Calculated properties

Formula	Space group	System	lab value	Theory	Remark	Result
Bi3Th	No. 221	-	-	PET-OMat-S (machine-learned potential)	-	bulk modulus B 59 GPa
HfSnO4	P21/c	-	-	SevenNet-l3i5+D3(BJ) (machine-learned potential)	-	atomic volume 12.5 A^3/atom
WMoSe2S2	P3m1	4 + 4 superlattice	WMoSe2S2 (alloy, P63/mmc): optical gap = 1.74 eV (nanostructure, UV-Vis absorbance)	PBE0	-	calculated bandgap 1.79 eV
ZnHfO3	R-3c	-	-	mBJ	-	hole conductivity effective mass (directional harmonic mean) 1.988 mₑ
ordered Sr0.5Ca0.5H2	No. 123	superlattice with 1/1 periodicity	-	PET-OMat-S+D3(BJ) (machine-learned potential)	-	atomic volume 14.6 A^3/atom
hexagonal antiperovskite Ba3BiN	-	-	-	PBE+D4	-	atomic volume 34.9 A^3/atom
GeMgN4SiSn	No. 6	superlattice with 2/2 periodicity	-	DFT-r2SCAN	-	atomic volume 12.7 A^3/atom
Al2CGa2O2Si	No. 156	superlattice with 1/1 periodicity	-	DFT-PBEsol	-	atomic volume 14.0 A^3/atom
rhombohedral AlLaO3	-	-	-	DFT-PBEsol	-	electron band mass 0.79 mₑ
ordered Ba0.5Sr0.5O2	No. 123	superlattice with 1/1 periodicity	-	PBE+D3	-	formation enthalpy -2.04 eV/atom
Br2Co	-	2D sheet	-	LDA+U	-	EA 4.81 eV
MnP-type PdSi	-	-	-	DFT-PBE	-	DOS within ~0.4 eV of E_F 0.274 states/eV per atom
Au2GeSnY2	No. 156	superlattice with 2/2 periodicity	-	DFT-PBE	doubtful	DOS within ~0.4 eV of E_F 0.192 states/eV per atom
AlBNP	P3m1	-	-	DFT-PBEsol	-	atomic volume 11.4 A^3/atom
MnS2	-	sheet, two layers, parallel, S over Mn	-	PBE+D3(BJ)	-	DOS within ~0.2 eV of E_F 0.348 states/eV per atom; spin polarization around the Fermi energy -14.84 %; max. atomic spin moment m_s 2.654 Bohr magnetons; interlayer binding energy E_b of the two sheets 0.338 J/m²
Br4ClCs2ISn2	No. 123	superlattice with 2/2 periodicity	-	DFT-PBEsol	doubtful: the gap is so narrow that the bands may be inverted	hole conductivity effective mass (directional harmonic mean) 0.038 mₑ